## brucite H2MgO2 (P-3m1, No. 164)
PBE+D3(BJ) results
volume: 8 Å³/atom
measured: volume 8.15 Å³/atom (diffraction)

## tetragonal CdSeTe2Zn2 (I-4m2, No. 119)
Stillinger-Weber (force field) results
volume: 28 Å³/atom

## NaLi2Sb (Fm-3m), at 5 GPa
PET-MAD-S 1.6+D3(BJ) (machine-learned potential) results
volume: 17 Å³/atom

## tetragonal AlIn2P3 (I-4m2, No. 119)
PBE results
volume: 24 Å³/atom

## cubic Ta (Im-3m, No. 229)
PBEsol results
volume: 18 Å³/atom
measured: volume 18.06 Å³/atom (diffraction)

## trigonal Mg2N2Sr (P-3m1, No. 164)
PBEsol results
volume: 14 Å³/atom

## O3-NaO2Sc
LDA results
volume: 11 Å³/atom
measured: volume 11.77 Å³/atom (diffraction)

## cubic AgBiBr6Cs2, at 3 GPa
MS2 results
volume: 33 Å³/atom

## face-centered cubic Ir, at 2.5 GPa
optB88-vdW results
volume: 14 Å³/atom
measured: Ir (Fm-3m) at ambient pressure: volume 14.15 Å³/atom (diffraction)

## cubic Al6LiSc (Fm-3m, No. 225)
optB88-vdW results
volume: 17 Å³/atom

## hexagonal LiO, +3% biaxial strain in the (11-20) plane
AM05 results
volume: 9 Å³/atom
measured: unstrained LiO (P63/mmc): volume 8.47 Å³/atom (diffraction)

## cubic Fe4Nb3Sb4V (P-43m, No. 215)
PBEsol results
volume: 17 Å³/atom

## hexagonal AgCu2In (P-6m2, No. 187)
PBE results
volume: 19 Å³/atom

## Hf4CN3 (Pm-3m)
PBEsol results
volume: 12 Å³/atom

## rock-salt CaTe (Fm-3m), at 2 GPa
PET-MAD-S 1.6 (machine-learned potential) results
volume: 31 Å³/atom
measured: CaTe (Fm-3m) at ambient pressure: volume 31.93 Å³/atom (diffraction)

## AlB2-type TaB2 (P6/mmm), at 2 GPa
r2SCAN results
volume: 9 Å³/atom
measured: TaB2 (P6/mmm) at ambient pressure: volume 8.81 Å³/atom (diffraction)

## hexagonal HfN4TaZr2 (P-6m2, No. 187)
r2SCAN results
volume: 12 Å³/atom

## wurtzite OZn, +2.4% biaxial strain in the (0001) plane
Tersoff (force field) results
volume: 12 Å³/atom
measured: unstrained OZn (P63mc): volume 11.90 Å³/atom (293 K, diffraction)

## trigonal C2HfSi (P3m1, No. 156), -2.4% uniaxial strain along [1-100]
PBE results
volume: 13 Å³/atom

## rhombohedral ordered Ga0.5Al0.5P (R3m, No. 160)
PBEsol results
volume: 20 Å³/atom

## LaScO3 (P-6m2), at 3 GPa
vdW-DF-C09 results
volume: 18 Å³/atom
measured: LaScO3 (Pnma) at ambient pressure: volume 13.31 Å³/atom (diffraction)

## tetragonal AlRuTi2 (P4/mmm, No. 123)
PET-OMAD-S (machine-learned potential) results
volume: 15 Å³/atom

## rock-salt SSr
PBE results
volume: 28 Å³/atom
measured: volume 27.26 Å³/atom (diffraction)

## NaSbN2 (R-3m)
PET-OMat-S+D3(BJ) (machine-learned potential) results
volume: 12 Å³/atom

## orthorhombic AlGa2N4Sc (Cmmm, No. 65)
r2SCAN results
volume: 10 Å³/atom

## tetragonal C2VZr (P4/mmm, No. 123)
PBE results
volume: 11 Å³/atom

## Mg2Cd (Cmcm)
PBEsol results
volume: 21 Å³/atom

## calcite CCaO3 (R-3c, No. 167)
r2SCAN+rVV10 results
volume: 12 Å³/atom
measured: volume 12.27 Å³/atom (diffraction)

## dhcp Ag, -4.5% biaxial strain in the (0001) plane
r2SCAN results
volume: 16 Å³/atom
measured: unstrained Ag (P63/mmc): volume 18.04 Å³/atom (diffraction)

## rock-salt CHf (Fm-3m, No. 225)
PET-MAD-S 1.6 (machine-learned potential) results
volume: 12 Å³/atom

## tetragonal CaCu2 (I4/mmm, No. 139)
r2SCAN results
volume: 18 Å³/atom

## trigonal AlN3ScY (P3m1, No. 156)
PBEsol results
volume: 11 Å³/atom